[LDA+U] LaAg2In (Fm-3m): mean density of states in a window of roughly ±0.4 eV centred on EF = 0.453 states/eV per atom
[LDA] carbon dioxide phase I: V/N = 12.1 Å³ per atom; vs experiment: volume = 14.82 Å³/atom (150 K, diffraction)
[r2SCAN] Au2KCs3AsP (Pm), -1% biaxial strain in the (001) plane: V/N = 34.4 Å³ per atom
[r2SCAN] Al6Co4NbTa (I4/mmm), +1% biaxial strain in the (100) plane, other dimensions held: lowest optical-branch frequency at the BZ center (negative for an imaginary mode) = 115.5 cm-1
[r2SCAN-L] TiMoSi4C6 (Pmm2): ΔHf = -0.10 eV atom⁻¹
[r2SCAN] NbSiC (P4/nmm): product of resistivity and electron mean free path along the c direction = 3.944 10⁻¹⁶ Ω m²
[rVV10] H4SnAs2F2 (C2/m): mean density of states in a window of roughly ±0.2 eV centred on EF = 0.043 states/eV per atom
[LDA] TaS (P63/mmc): mean density of states in a window of roughly ±0.2 eV centred on EF = 0.590 states/eV per atom, mean carrier speed at the Fermi energy = 6.250 10⁵ m/s
[r2SCAN] Ga2SbAs (Cm): average distance from Sb to its 4 nearest neighbors = 2.652 Å, average distance from As to its 4 nearest neighbors = 2.524 Å
[HISS] Heusler HfCo2Sn (Fm-3m): calculated energy gap = 0.00 eV
[r2SCAN] 3R-CuLaO2, +2.4% biaxial strain in the (0001) plane: calculated minimum direct band gap = 2.579 eV
[r2SCAN] WTa4 (R-3m), -4.5% uniaxial strain along [11-20] (remark: without LO-TO splitting): ω_max(Γ) = 182 cm-1
[EAM (force field)] NiWTa2 (P4/mmm): V/N = 15.5 Å³ per atom
[HSE06] NaKCsP (P-3m1): calculated minimum direct band gap = 0.753 eV
[GW (G0W0@r2SCAN)] cubic trihafnium tetranitride (I-43d), +3% uniaxial strain along [110], other dimensions held: calculated minimum direct band gap = 1.618 eV; vs experiment: unstrained Hf3N4 (cubic Th3P4 type, I-43d): band gap = 1.8 eV (nearly direct; spectroscopy combined with theory, soft X-ray spectroscopy)
[HSE06] Au2InSb (R-3m), +0.8% uniaxial strain along [1-100] (remark: without LO-TO splitting): ω_max(Γ) = 117 cm-1
[PBEsol] SnLiNaF6 (P312): bulk modulus B0 = 49 GPa
[LDA] ZnAgTi4 (P4/mmm) (remark: doubtful: it includes the strain energy of another functional's geometry): ΔHf = -0.11 eV atom⁻¹
[r2SCAN] CaMgPt2O6 (R3): ΔHf = -1.60 eV atom⁻¹
[r2SCAN] Al2InN3 (I-4m2), at 5 GPa (remark: without LO-TO splitting): ω_max(Γ) = 760 cm-1
[PBEsol] LiBrF6 (R-3m): C11 = 7.41 GPa, C12 = 2.94 GPa, C13 = 5.69 GPa, C33 = 55.07 GPa, C44 = 3.30 GPa
[PBEsol] BaZrAu2Ga2 (Amm2): mean density of states in a window of roughly ±0.4 eV centred on EF = 0.447 states/eV per atom, highest zone-center phonon frequency of the computed cell = 220.8 cm-1
[LDA] Ga3Y4Si (Cm): ΔHf = -0.79 eV atom⁻¹
[BEEF-vdW] TiRuC (Pmn21): mean density of states in a window of roughly ±0.2 eV centred on EF = 0.546 states/eV per atom